DFT results

Experimentally, LiAlH4 (P21/c) has a volume of 11.47 Å³/atom (diffraction). We ran r2SCAN on LiAlH4 (space group Cc) and found that its volume is 15.7 Å³/atom. We ran r2SCAN on PaMo6S8 (space group R-3) and found that its volume is 18.1 Å³/atom. We ran r²SCAN+rVV10 on Rb2TlCoCl6 (space group Fm-3m) (no spin) and found that its volume is 27.2 Å³/atom. We ran r²SCAN+rVV10 on Ba2PbI6 (space group P-62m) and found that its volume is 39.1 Å³/atom.